GW (G0W0 from r2SCAN) predicts that rhombohedral Zn₂Fe₃RhO₈ [R-3m, #166] has a calculated E_g (direct) of 2.09 eV, a calculated E_g (with SOC) of 2.03 eV, a quasiparticle renormalization factor Z at the VBM of 0.67 and a quasiparticle weight at the conduction band minimum of 0.65.
r²SCAN predicts that rhombohedral SrMgPH [R-3m, #166] has a calculated E_g (direct) of 2.42 eV.
HSE06 gives monoclinic BaSc₂Si₃O₁₀ [P2₁/m, #11] a calculated E_g (direct) of 6.88 eV and a calculated E_g (with SOC) of 6.84 eV.
HSE06 predicts that orthorhombic ZnFeAlO₄ [Imma, #74] has a calculated E_g (direct) of 3.03 eV.
HSE06 predicts that tetragonal Nb₂Ir₂InSb [I-42d, #122] has a calculated E_g (direct) of 0.97 eV, a calculated E_g (with SOC) of 1.00 eV and a calculated direct band gap with SOC of 1.00 eV.
HSE06 gives orthorhombic CsAgUTe₃ [Cmcm, #63] a calculated E_g (direct) of 1.69 eV.
r²SCAN predicts that trigonal BaRhV₂O₈ [P-3, #147] has a calculated E_g (direct) of 0.25 eV.
HSE06 predicts that PuI2Br [Immm] has a calculated E_g (direct) of 2.89 eV.
r2SCAN+U gives monoclinic EuNiF₅ [C2/c, #15] a calculated E_g (direct) of 0.70 eV.
HSE06 predicts that hexagonal Dy₃CuSiSe₇ [P6₃, #173] (remark: 4f levels left out) has a calculated E_g (direct) of 2.67 eV.
HSE06 gives triclinic TlPTeO₅ [P-1, #2] a calculated E_g (direct) of 4.84 eV, a calculated E_g (with SOC) of 4.58 eV and a calculated direct band gap with SOC of 4.77 eV.
HSE06 predicts that rhombohedral Bi₂CdTcO₆ [R3, #146] has a calculated E_g (direct) of 2.59 eV.
HSE06 gives monoclinic Cu₃Ga₃Te₄Se₂ [Cc, #9] a calculated E_g (direct) of 1.12 eV, a calculated E_g (with SOC) of 0.92 eV and a calculated direct band gap with SOC of 0.92 eV.
HSE06 gives K2AgAuCl6 [C2/m] a calculated E_g (direct) of 1.12 eV, a calculated E_g (with SOC) of 1.02 eV and a calculated direct band gap with SOC of 1.17 eV.
HSE06 predicts that CrCoRuGa [F-43m] has a calculated E_g (direct) of 0.49 eV.
HSE06 gives tetragonal Na₅YW₄O₁₆ [I4₁/a, #88] a calculated E_g (direct) of 6.19 eV, a calculated E_g (with SOC) of 6.15 eV and a calculated direct band gap with SOC of 6.15 eV.
HSE06 gives K2HBO2 [Cmc21] a calculated E_g (direct) of 6.24 eV and a calculated E_g (with SOC) of 6.17 eV.
HSE06 predicts that rhombohedral Sr₆BiAl(BO₃)₆ [R-3, #148] has a calculated E_g (direct) of 5.59 eV, a calculated E_g (with SOC) of 4.48 eV and a calculated direct band gap with SOC of 4.55 eV.
HSE06 gives hexagonal CaAgAs [P6₃mc, #186] a calculated E_g (direct) of 0.52 eV, a calculated E_g (with SOC) of 0.46 eV and a calculated direct band gap with SOC of 0.46 eV.
HSE06 predicts that monoclinic Na₄GaBr₅ [C2/m, #12] has a calculated E_g (direct) of 4.46 eV and a calculated E_g (with SOC) of 4.24 eV.
HSE06 gives rhombohedral AgZnF₃ [R-3, #148] a calculated E_g (direct) of 3.36 eV and a calculated E_g (with SOC) of 3.29 eV.
r²SCAN gives monoclinic LiCuF₅ [C2/c, #15] a calculated E_g (direct) of 0.82 eV.
HSE06 predicts that LiCaGaN2 [P21/c] has a calculated E_g (direct) of 3.50 eV and a calculated E_g (with SOC) of 3.50 eV.
HSE06 predicts that monoclinic RbTa(AsO₄)₂ [C2/m, #12] has a calculated E_g (direct) of 4.82 eV, a calculated E_g (with SOC) of 4.76 eV and a calculated direct band gap with SOC of 4.80 eV.
HSE06 gives tetragonal LiTlMnBr₄ [I-4, #82] a calculated E_g (direct) of 4.32 eV and a calculated E_g (with SOC) of 3.88 eV.
r2SCAN+rVV10 predicts that rhombohedral Co(NH₃)₃(CN)₃ [R-3, #148] has a calculated E_g (direct) of 3.70 eV.
HSE06 gives trigonal TlAgTeF₆ [P3, #143] a calculated E_g (direct) of 5.01 eV, a calculated E_g (with SOC) of 4.62 eV and a calculated direct band gap with SOC of 4.87 eV.
HSE06 predicts that FeTaTe3 [P21/m] has a calculated E_g (direct) of 0.47 eV.
HSE06 gives orthorhombic AgAlTeS [I2₁2₁2₁, #24] a calculated E_g (direct) of 2.13 eV, a calculated E_g (with SOC) of 1.89 eV and a calculated direct band gap with SOC of 2.02 eV.
HSE06 predicts that tetragonal Rb₂FeCrF₆ [I4/mmm, #139] has a calculated E_g (direct) of 4.31 eV.
HSE06 gives trigonal Mg₂VBr₆ [P-31m, #162] a calculated E_g (direct) of 4.43 eV.
GW (G0W0 from r2SCAN) predicts that double perovskite Ba₂MgMoO₆ has a calculated E_g (direct) of 3.86 eV, a quasiparticle renormalization factor Z at the VBM of 0.74, a quasiparticle weight at the conduction band minimum of 0.78, a calculated E_g (with SOC) of 3.80 eV and a calculated direct band gap with SOC of 3.86 eV. Measurements on Ba2MgMoO6 (Fm-3m) find a band gap of 2.7 eV (powder, diffuse reflectance).